Task: estimate the r2SCAN result for substitutional Hg on the Al site in ScInAl2N4 in C2/m (site fraction 1/8).
Answer: computed maximum gap around the Fermi energy 1.889 eV and computed electronic gap between occupied and empty levels 0.000 eV

Q: What does GW (G0W0 from r²SCAN) give for SrO2 in Cmcm?
A: The computed bandgap energy is 5.19 eV.

Task: estimate the r2SCAN result for the (001) RaTe surface in Fm-3m (10.7 Å slab).
Answer: EA 2.13 eV

Task: estimate the r2SCAN result for substitutional Ir on the Pt site (site 2 of 3) in Fe2Pt5Ni3 in P4/mmm (4% Ir-doped).
Answer: N(E) within ~0.4 eV of E_F 0.903 states/eV per atom, spin polarization near the Fermi level -57.10 %, net μ_spin per cell 55.79 μ_B and largest on-site spin moment 3.310 μ_B

Task: estimate the SevenNet-0 (machine-learned potential) result for In5P4Sb in Cm.
Answer: V/N 28.2 Å3/atom

Q: What does r2SCAN give for the (001) LaCrS3 surface in Pnma (19.4 Å slab)?
A: The surface energy γ is 0.84 J/m^2.

Task: estimate the HSE06 result for the (100) BaLaNiRuO6 surface in I-4 (8.3 Å slab).
Answer: net spin moment 0.50 Bohr magnetons per atom

Q: What does HSEsol give for the (100) Cs2MoOF5 surface in I4mm (6.4 Å slab)?
A: The ionisation energy is 5.74 eV.

Q: What does r2SCAN give for Ru3Pt2Ni in Cm?
A: The N(E) within ~0.2 eV of E_F is 1.164 states/eV per atom, the G_H is 114.7 GPa, the Young's modulus (Voigt–Reuss–Hill average) is 304.0 GPa, the Hill-averaged Poisson ratio is 0.325, the polycrystalline longitudinal elastic wave velocity v_l is 5.395 km s⁻¹ and the isotropic aggregate V_S is 2.746 km s⁻¹.

Q: What does PBEsol give for the (100) BeCd2SeTe2 surface in Imm2 (8.4 Å slab)?
A: The surface energy γ is 0.23 J/m^2.

Q: What does PBEsol+DMFT give for a neutral Nb vacancy defect in YNbAsO in P4/nmm (32-atom supercell)?
A: The largest screened d-shell local moment in the paramagnetic phase is 0.137 μ_B and the instantaneous d-shell moment (maximum over sites) is 1.718 μ_B.

Q: What does BEEF-vdW give for Ga substituting for Pb in Pb2CdS2Se in I4/mmm (1 in 10)?
A: The N(E) within ~0.4 eV of E_F is 0.155 states/eV per atom.

Task: estimate the HISS result for HfSSe in C2/m.
Answer: computed minimum direct band gap 1.874 eV and directional harmonic mean hole mass ⟨1/m_h*⟩⁻¹ 0.312 m₀

Q: What does rev-vdW-DF2 give for substitutional Na on the Pt site in Pt2Al3 in P-3m1 (site fraction 1/18)?
A: The N(E) within ~0.4 eV of E_F is 0.205 states/eV per atom.

Q: What does PBEsol+D3(BJ) give for the (100) Cd5Se2Te3 surface in Imm2 (4.5 Å slab)?
A: The EA is 3.42 eV.

Task: estimate the r2SCAN result for a neutral Cu-on-Al antisite in Rh2CuAl in P4/mmm (32-atom cell, from the pure elements).
Answer: E_form 2.73 eV

Task: estimate the PBEsol result for neutral antisite Mn on the Pd sublattice (site 2 of 4) in ZrMn2Pd9 in P4/mmm (24-atom supercell).
Answer: N(E) within ~0.4 eV of E_F 0.540 states/eV per atom, spin polarization near the Fermi level 17.40 %, net μ_spin per cell 21.47 μ_B and largest on-site spin moment 3.994 μ_B

Task: estimate the DD-RSH-CAM result for Y2SiGeO7 in P43.
Answer: computed bandgap energy 8.28 eV

Task: estimate the SOGGA result for a neutral Te-on-Ti antisite in Ti3Te in Pm-3n (32-atom cell).
Answer: N(E) within ~0.4 eV of E_F 1.183 states/eV per atom

Q: What does HSE06 give for Y2Ge2O7 in P43212?
A: The computed bandgap energy is 5.87 eV.

Q: What does WC give for the (100) surface of Ta2NbGa2 in P4/mbm (3.4 Å film) (remark: doubtful: it includes the strain energy of another functional's geometry)?
A: The surface energy γ is 2.74 J/m^2.

Q: What does PBEsol give for La3IrO7 in Cmcm?
A: The unit-cell parameter a is 11.13 Å, the lattice constant b is 7.406 Å, the lattice constant c is 7.566 Å, the ρ is 7.677 g/cc, the average nearest-neighbor distance is 2.134 Å and the average nearest-neighbor distance around Ir (CN = 6) is 1.978 Å.
In the lab, La3IrO7 (Cmcm) shows a = 11.21, b = 7.498, c = 7.611 Å (single crystal, single-crystal X-ray diffraction, on the paper's own axes).

Q: What does HSE06 give for a neutral Hf interstitial in Hf3Si2 in P4/mbm (30-atom cell)?
A: The N(E) within ~0.4 eV of E_F is 0.363 states/eV per atom.

Task: estimate the r2SCAN result for PtCo2Ru2Al5 in C2/m.
Answer: N(E) within ~0.4 eV of E_F 0.822 states/eV per atom